Calculated properties

## TmIn3 in Pm-3m
HSEsol results
volume: 23.3 Å³/atom
experiment: volume 23.72 Å³/atom (diffraction)

## diamond cubic silicon
AM05 results
remark: without LO-TO splitting
top optical phonon: 509 cm-1
experiment: highest zone-centre phonon 520.4 cm⁻¹ (diamond cubic, Raman spectroscopy)

## rock-salt NaCl in Fm-3m
HSE results
calculated band gap: 6.45 eV
experiment: band gap 9.0 eV (approximate, optical absorption)

## Ba3GeS5 in Pnma, #62
HSE06+D3 results
energy of formation: -1.91 eV/atom

## orthorhombic CuFe2S3
HSE06+D3 results
remark: D3 may have made this false
bulk modulus: 70 GPa
experiment: bulk modulus 55.3 GPa (cubanite, single crystal, isothermal, pressure derivative assumed 4, static compression)

## full-Heusler Rh2MnGe
r²SCAN results
volume: 13.8 Å³/atom

## hcp dysprosium
vdW-DF-cx results
remark: 4f moments left out
spin moment of Dy: 0.00 μB
experiment: ordered moment 9.5 μB (for Dy, same in ferromagnetic and helical states, neutron diffraction)

## B1 yttrium nitride
LAK results
volume: 15.0 Å³/atom
experiment: volume 14.65 Å³/atom (diffraction)

## CsLaP4O12 in P2_1, #4
HSE results
energy of formation: -2.60 eV/atom

## rock-salt PbTe in Fm-3m
BLYP results
isotropic shear modulus: 21.1 GPa
isotropic Young's modulus: 52.0 GPa
isotropic Poisson's ratio: 0.232
elastic constant C11: 81.8 GPa
elastic constant C12: 7.5 GPa
elastic constant C13: 7.5 GPa
experiment: shear modulus 21.1 GPa (rock salt, ultrasonic sound velocity), Young's modulus 56.9 GPa, Poisson's ratio 0.27 (cubic, polycrystal, 293 K), C11 105.3 GPa (single crystal, 300 K), C12 7.64 GPa (single crystal, 303.2 K)

## orthorhombic zinc germanium nitride in Pna2_1, #33, r²SCAN-relaxed geometry
GLLB-SC results
calculated least direct gap: 3.09 eV
experiment: band gap 3.2 eV

## thallium bismuth telluride (TlBiTe2) in R-3m, #166
optB86b-vdW results
volume: 34.9 Å³/atom

## xenotime-type lutetium phosphate
revPBE+D3 results
bulk modulus: 151 GPa
experiment: bulk modulus 169.3 GPa (Hill average of elastic constants measured by Brillouin scattering)

## AgTaO3 in R3c, on the r2SCAN structure
G₀W₀@r2SCAN results
calculated least direct gap: 3.81 eV

## Cu2CoSnS4 in I-42m, on the r2SCAN structure
r2SCANh results
calculated band gap: 1.39 eV

## Cs2Hg6S7 in P42nm
LAK results
lattice constant a: 14.419 Å
lattice constant c: 4.274 Å
experiment: a = 14.063, c = 4.189 Å (215 K, diffraction)

## KInSe2 in C2/c, #15
RPBE results
lattice constant a: 11.949 Å
lattice constant b: 11.928 Å
lattice constant c: 16.399 Å
cell angle β: 100.38 degrees

## rock-salt lanthanum antimonide in Fm-3m, #225
optB88-vdW results
lattice constant a: 6.537 Å
experiment: a = 6.48 Å (NaCl type (B1))

## inverse spinel cobalt ferrite in Imma, #74
B3LYP results
calculated band gap: 2.08 eV

## Cr7C3 in Pnma
HSEsol results
calculated band gap: 0.00 eV
experiment: Cr7C3 (phase not stated): band gap 0 eV (metallic, no gap)

## rock-salt LaS in Fm-3m
r2SCAN+rVV10 results
remark: the same as without the splitting, since it is a metal in r²SCAN+rVV10
highest phonon at Γ with LO-TO splitting: 264 cm⁻¹

## Cs2MgGe3Se8 in P2_12_12_1, #19
vdW-DF-cx results
energy of formation: -0.72 eV/atom

## tungsten tetrachloride (WCl4) in C2/m, #12
vdW-DF3-opt2 results
calculated band gap: 0.12 eV

## A7 antimony
DFT-LDA results
volume: 29.1 Å³/atom
experiment: volume 29.99 Å³/atom (78 K, diffraction)

## RbCuZrS3 in Cmcm, #63
HSE06+D3 results
volume: 21.2 Å³/atom

## magnesium tetraboride (MgB4) in Pnma, #62
r2SCAN0 results
calculated least direct gap: 1.83 eV

## zinc-blende aluminum phosphide in F-43m, #216
r2SCAN-L results
remark: without LO-TO splitting
top optical phonon: 437 cm-1
experiment: zone-centre TO phonon 54.3 meV

## La4Cu6MnS10 in P-1, #2
GGA-PBE results
spin moment of Mn: 4.17 μB

## CeRhAs in Pnma, #62
r²SCAN results
volume: 20.2 Å³/atom
experiment: volume 19.92 Å³/atom (diffraction)

## cubic Hf3N4 in I-43d
RPBE results
elastic constant C33: 327 GPa
elastic constant C44: 84.3 GPa
elastic constant C66: 84.3 GPa

## Ba3P3O10Cl in Pca2_1, #29, r²SCAN-relaxed geometry
B3LYP results
calculated band gap: 7.35 eV

## B20 CoSi in P213
RPBE results
volume: 11.1 Å³/atom